Simulation summary

Crystal	Space group	System	Theory	Mean atomic volume [Å³/atom]	expt.
rhombohedral B7N5P2	No. 160	+1.5% (11-20) biaxial strain	DFT (r2SCAN)	8	-
Mg4SSe2Te	C222	+0.8% uniaxial strain along [001]	PET-OMat-S (machine-learned potential)	28	-
Mn	P63/mmc	at 5 GPa	DFT (PBEsol)	10	Mn (I-43m) at ambient pressure: volume = 12.21 Å³/atom (298 K, diffraction)
tetragonal Co3Ni4	No. 139	under 6 GPa pressure	DFT (PBEsol)	10	-
trigonal Sn3SeTe2	No. 164	-	LAK	33	-
hexagonal Ta2SiC	No. 194	-	DFT (r2SCAN)	14	-
monoclinic Bi2PS2	No. 12	-	DFT (r2SCAN)	26	-
Sr2NiPdTe4	C2/m	-	DFT (PBEsol)	29	-